Computed values

At the PET-OMat-S (machine-learned potential) level, MnPdNiGa (space group I-4m2) (+2% biaxial strain in the (001) plane) shows an atomic volume of 13.6 Å³/atom.
According to r²SCAN, Fe2Ni7 (space group P-62m) (+1.2% biaxial strain in the (10-10) plane) has an atomic volume of 11.0 Å³/atom.
According to HSE, trigonal yttrium copper sulfide (YCuS2) (space group P3m1, no. 156) has a computed bandgap energy of 2.48 eV.
According to r²SCAN, triclinic C10H6S2 (space group P-1, no. 2) (at p = 0.5 GPa) has an electron effective mass m* of 1.54 m_e.
At the r²SCAN level, tetragonal MoB shows an a of 3.115 Å, a cell length c of 16.97 Å, a ρ of 8.613 g/cm³, a mean nearest-neighbor separation of 2.089 Å, a minimum distance from B to its nearest neighbors of 1.865 Å and a longest B–neighbour distance in the first coordination sphere of 1.865 Å. Experimentally, it has a = 3.11 Å (MoB type) and a density of 8.77 g/cm³ (α, tetragonal, theoretical density).
According to HSE, rhombohedral Ti2NbCo6Ni3 intermetallic (space group R3m, no. 160) (biaxially strained by -1% in the (11-20) plane) has a strain energy of 3.258 meV atom⁻¹ and an avg. in-plane stress (+ = tension) of -4.662 GPa.
According to HSE, triclinic Mo2O2ICl7 (space group P1, no. 1) ((100) in-plane biaxial strain of +1.5%, no out-of-plane cell relaxation) has a computed direct gap E_g,dir of 1.300 eV.
According to GW (G0W0 from HSE06), B1 YN (+1.5% uniaxial deformation along [001]) has a computed direct gap E_g,dir of 1.620 eV. When unstrained YN (Fm-3m) is measured, the smallest direct gap is 1.45 eV (powder, optical absorption edge).
According to GGA-PBEsol, trigonal zinc antimonide (Zn3Sb2) (space group P-3m1, no. 164) has a DOS near E_F (about ±0.2 eV) of 0.311 states/eV per atom and an energy difference ΔE with respect to the C2/m phase of 26.52 meV atom⁻¹.
According to HSE, tetragonal tantalum germanide (Ta2Ge) (space group I4/mmm, no. 139) (keeping the Ta2Sn lattice) has an elastic-constant Debye temperature T_D of 296.1 K.
At the BEEF-vdW level, trigonal cesium manganese iron oxide (CsMnFeO6) (space group P-31m, no. 162) (remark: not the ground state; doubtful: it includes the strain energy of another functional's geometry) shows a ΔH_f of -1.23 eV/atom.
At the PET-OMat-S (machine-learned potential) level, trigonal PdAg2Cu3Sn6 intermetallic (space group P3m1, no. 156) shows an elastic constant C44 of 28.78 GPa, a Poisson's ratio (Hill) of 0.384, a polycrystalline longitudinal sound velocity of 3.332 km/s, an isotropic aggregate V_S of 1.447 km/s and an elastic-constant Debye temperature T_D of 175.9 K.
At the PET-MAD-S 1.6 (machine-learned potential) level, hexagonal Hf2CTe (space group P63/mmc, no. 194) shows an elastic constant C44 of 108.4 GPa, a Poisson's ratio (Hill) of 0.200, a polycrystalline longitudinal sound velocity of 4.854 km/s, an isotropic aggregate V_S of 2.971 km/s and an elastic-constant Debye temperature T_D of 376.7 K.
According to r²SCAN+rVV10, Ti5Mo4Ni (space group P4/mmm) has a ΔH_f of -0.11 eV/atom.
According to MACE-MPA-0 (machine-learned potential), Co2Cu4AgMg (space group Pmm2) has a VRH shear modulus G of 41.05 GPa, a Hill-averaged Young's modulus of 109.8 GPa, a Poisson's ratio (Hill) of 0.337, a polycrystalline longitudinal sound velocity of 4.604 km/s, an isotropic aggregate V_S of 2.281 km/s and an elastic-constant Debye temperature T_D of 322.0 K.
According to r²SCAN+SOC, rhombohedral vanadium gallium carbide (V2GaC) (space group R-3m, no. 166) has a DOS near E_F (about ±0.2 eV) of 0.601 states/eV per atom and a mean Fermi speed of 3.272 10⁵ m/s.